Calculated properties

crystal; symmetry; functional; result; measured
orthorhombic Ca1 Cd3 O4; Pmmm, orthorhombic; GGA-PBEsol; "isotropic shear modulus μ (Hill approximation) 54.66 GPa; VRH Young's modulus 144.6 GPa; Poisson's ratio (Voigt–Reuss–Hill average) 0.323; longitudinal acoustic velocity (polycrystalline average) 5.450 km/s; polycrystalline shear wave velocity 2.788 km/s"; -
ZnSiO3; Amm2; GGA-PBEsol; "isotropic shear modulus μ (Hill approximation) 43.80 GPa; VRH Young's modulus 115.9 GPa; Poisson's ratio (Voigt–Reuss–Hill average) 0.323; longitudinal acoustic velocity (polycrystalline average) 6.819 km/s; polycrystalline shear wave velocity 3.487 km/s"; -
ilmenite-type ZnGeO3; R-3; GGA-PBEsol; "isotropic shear modulus μ (Hill approximation) 55.95 GPa; VRH Young's modulus 152.5 GPa; C11 356.2 GPa; C12 160.9 GPa; C13 101.4 GPa; C33 264.3 GPa"; -
orthorhombic B1 Cu1 Hg2 S2 Se2; Pmn21, orthorhombic; SevenNet-l3i5 (machine-learned potential); "isotropic shear modulus μ (Hill approximation) 18.91 GPa; VRH Young's modulus 51.31 GPa; Poisson's ratio (Voigt–Reuss–Hill average) 0.356; longitudinal acoustic velocity (polycrystalline average) 3.577 km/s; polycrystalline shear wave velocity 1.689 km/s; elastic-constant Debye temperature T_D 202.4 K"; -
Y2InAlN4; P3m1; GGA-PBEsol; "isotropic shear modulus μ (Hill approximation) 38.35 GPa; VRH Young's modulus 104.7 GPa; C11 188.8 GPa; C12 106.4 GPa; C13 105.9 GPa"; -
In2GaN3; Pm; SOGGA11; "isotropic shear modulus μ (Hill approximation) 56.03 GPa; VRH Young's modulus 149.1 GPa; Poisson's ratio (Voigt–Reuss–Hill average) 0.331; Vickers hardness predicted by an empirical model 8.461 GPa; longitudinal acoustic velocity (polycrystalline average) 5.764 km/s; polycrystalline shear wave velocity 2.899 km/s"; -
Te; C2; GGA-PBEsol; "isotropic shear modulus μ (Hill approximation) 23.58 GPa; VRH Young's modulus 58.23 GPa; Poisson's ratio (Voigt–Reuss–Hill average) 0.235; longitudinal acoustic velocity (polycrystalline average) 3.206 km/s; polycrystalline shear wave velocity 1.887 km/s; elastic-constant Debye temperature T_D 196.1 K"; "Te (P3121): Young's modulus = 41.4 GPa, Debye temperature = 153 K (low temperature limit); Te (P3221): transverse speed of sound = 1.41 km/s (polycrystal, 98% dense, ultrasonic pulse-echo); Te (hexagonal, P3121): Poisson's ratio = 0.33, longitudinal speed of sound = 2610 m/s, or 2.61 km/s (293 K); Te (trigonal, P3121): shear modulus = 16 GPa"
rhombohedral As2 Ga4 P1 Sb1; R3m, rhombohedral; GFN1-xTB (tight binding); "isotropic shear modulus μ (Hill approximation) 20.05 GPa; VRH Young's modulus 54.04 GPa; C11 84.81 GPa; C12 55.52 GPa; C13 33.98 GPa; C33 114.7 GPa"; -
orthorhombic Mo2 Nb1 P4 Ta1; Pmm2, orthorhombic; PET-OMAD-S (machine-learned potential); "isotropic shear modulus μ (Hill approximation) 109.9 GPa; VRH Young's modulus 278.9 GPa; Poisson's ratio (Voigt–Reuss–Hill average) 0.268; longitudinal acoustic velocity (polycrystalline average) 6.473 km/s; polycrystalline shear wave velocity 3.643 km/s; elastic-constant Debye temperature T_D 491.8 K"; -
SrZrPd2; P4/mmm; SevenNet-l3i5 (machine-learned potential); "isotropic shear modulus μ (Hill approximation) 16.72 GPa; VRH Young's modulus 46.51 GPa; C11 99.54 GPa; C12 66.10 GPa; C13 49.65 GPa; C33 109.8 GPa"; -
hexagonal Al1 H1 K1 P1; P63mc, hexagonal; GGA-PBEsol; "isotropic shear modulus μ (Hill approximation) 27.32 GPa; VRH Young's modulus 67.22 GPa; C11 96.71 GPa; C12 35.17 GPa; C13 19.70 GPa"; -
tetragonal Ag1 Ga1 Mg2 Te4; I-42m, tetragonal; AM05; "isotropic shear modulus μ (Hill approximation) 13.25 GPa; VRH Young's modulus 35.69 GPa; C11 49.62 GPa; C12 34.61 GPa; C13 32.83 GPa"; -
Lu2B2O4SeS; Cm; GGA-PBEsol; "isotropic shear modulus μ (Hill approximation) 20.21 GPa; VRH Young's modulus 54.59 GPa; Poisson's ratio (Voigt–Reuss–Hill average) 0.351; longitudinal acoustic velocity (polycrystalline average) 4.138 km/s; polycrystalline shear wave velocity 1.985 km/s"; -
GaAl2N2P; Cm; PET-OMat-S (machine-learned potential); "isotropic shear modulus μ (Hill approximation) 83.84 GPa; VRH Young's modulus 208.0 GPa; Poisson's ratio (Voigt–Reuss–Hill average) 0.240; Vickers hardness predicted by an empirical model 12.66 GPa; longitudinal acoustic velocity (polycrystalline average) 8.157 km/s; polycrystalline shear wave velocity 4.768 km/s"; -
trigonal Cd3 Se1 Te5 Zn3; P3m1, trigonal; PET-MAD-S 1.6 (machine-learned potential); "isotropic shear modulus μ (Hill approximation) 17.72 GPa; VRH Young's modulus 46.72 GPa; C11 66.08 GPa; C12 31.03 GPa; C13 26.98 GPa; C33 85.17 GPa"; -
tetragonal Cu2 Rh1 Zn4; I4/mmm, tetragonal; PET-OMat-S (machine-learned potential); "isotropic shear modulus μ (Hill approximation) 50.02 GPa; VRH Young's modulus 130.2 GPa; C11 175.3 GPa; C12 59.82 GPa; C13 93.26 GPa; C33 142.6 GPa"; -
ScInNb2O8; P2; PET-OMAD-S (machine-learned potential); "isotropic shear modulus μ (Hill approximation) 61.85 GPa; VRH Young's modulus 165.0 GPa; maximum zone-centre phonon frequency ω_max of the modelled cell 786.5 1/cm; alloy formation enthalpy from the P2/c parent compounds InNbO4 and ScNbO4 4.212 meV/atom; Poisson's ratio (Voigt–Reuss–Hill average) 0.334; longitudinal acoustic velocity (polycrystalline average) 6.682 km/s"; -
tetragonal As1 Ca1 H1 Mg1; P4/nmm, tetragonal; PET-OMAD-S (machine-learned potential); "isotropic shear modulus μ (Hill approximation) 34.29 GPa; VRH Young's modulus 82.31 GPa; C11 124.6 GPa; C12 -8.04 GPa; C13 29.67 GPa; C33 64.27 GPa"; -
Ba2YAsO6; Fm-3m; PET-OMat-S (machine-learned potential); "isotropic shear modulus μ (Hill approximation) 82.47 GPa; VRH Young's modulus 205.7 GPa; C11 245.2 GPa; C12 80.95 GPa; C44 82.70 GPa; Poisson's ratio (Voigt–Reuss–Hill average) 0.247"; -
triclinic Br3 Cl1 I8; P1, triclinic; r2SCAN+D3(BJ); "isotropic shear modulus μ (Hill approximation) 3.97 GPa; VRH Young's modulus 10.36 GPa; maximum zone-centre phonon frequency ω_max of the modelled cell 214.6 1/cm; alloy formation enthalpy from the C2 parent compounds I2Br and I2Cl 0.503 meV/atom; Poisson's ratio (Voigt–Reuss–Hill average) 0.306"; -
hexagonal Ag2 K2 Se1 Te1; P-6m2, hexagonal; GGA-PBEsol; "isotropic shear modulus μ (Hill approximation) 15.99 GPa; VRH Young's modulus 40.56 GPa; C11 82.22 GPa; C12 42.11 GPa; C13 12.00 GPa; C33 25.39 GPa"; -
orthorhombic Cd6 Pd1 Pt1 Sr2; Amm2, orthorhombic; PET-OMAD-S (machine-learned potential); "isotropic shear modulus μ (Hill approximation) 16.33 GPa; VRH Young's modulus 44.58 GPa; Poisson's ratio (Voigt–Reuss–Hill average) 0.365; longitudinal acoustic velocity (polycrystalline average) 3.097 km/s; polycrystalline shear wave velocity 1.429 km/s; elastic-constant Debye temperature T_D 166.4 K"; -
W2Mo2Te7Se; Pm; rVV10; "isotropic shear modulus μ (Hill approximation) 25.88 GPa; VRH Young's modulus 64.14 GPa; maximum zone-centre phonon frequency ω_max of the modelled cell 284.8 1/cm; alloy formation enthalpy from the P-6m2 parent compounds WMoSe4 and WMoTe4 12.34 meV/atom; Poisson's ratio (Voigt–Reuss–Hill average) 0.239"; -
Cs2HgPbCl6; Fm-3m; PET-MAD-S 1.6 (machine-learned potential); "isotropic shear modulus μ (Hill approximation) 9.52 GPa; VRH Young's modulus 25.66 GPa; C11 43.68 GPa; C12 20.24 GPa; C44 8.28 GPa; Poisson's ratio (Voigt–Reuss–Hill average) 0.347"; -